Q: What does PBEsol give for MgGeN2 [R3m] (+1.5% biaxial strain in the (0001) plane) (remark: doubtful: the gap is so narrow that the bands may be crossed or inverted)?
A: The theoretical minimum direct band gap is 0.106 eV.
As measured, MgGeN2 (Pna21) has a band gap of 4.28 eV (film, optical transmittance).

Task: estimate the r2SCAN result for CaO (ε_biax = +3.6% in the (001) plane, all other strains zero).
Answer: theoretical minimum direct band gap 4.560 eV
In the lab, unstrained CaO (Fm-3m) shows a smallest direct gap of 7.08 eV (assigned to Γ though others put the least direct gap at X, at an unstated temperature).

Q: What does GW (G0W0 from PBE) give for antifluorite Na₂Se [#225] (ε_biax = +1% in the (111) plane, all other strains zero)?
A: The theoretical minimum direct band gap is 3.469 eV.

Q: What does GW (G0W0 from PBE) give for Mg₂Si [#225] (uniaxially strained by +1.6% along [111])?
A: The theoretical minimum direct band gap is 2.306 eV.
Experimentally, unstrained Mg2Si (Fm-3m) has a smallest direct gap of 2.17 eV (roughly, at 77 K, by reflectivity).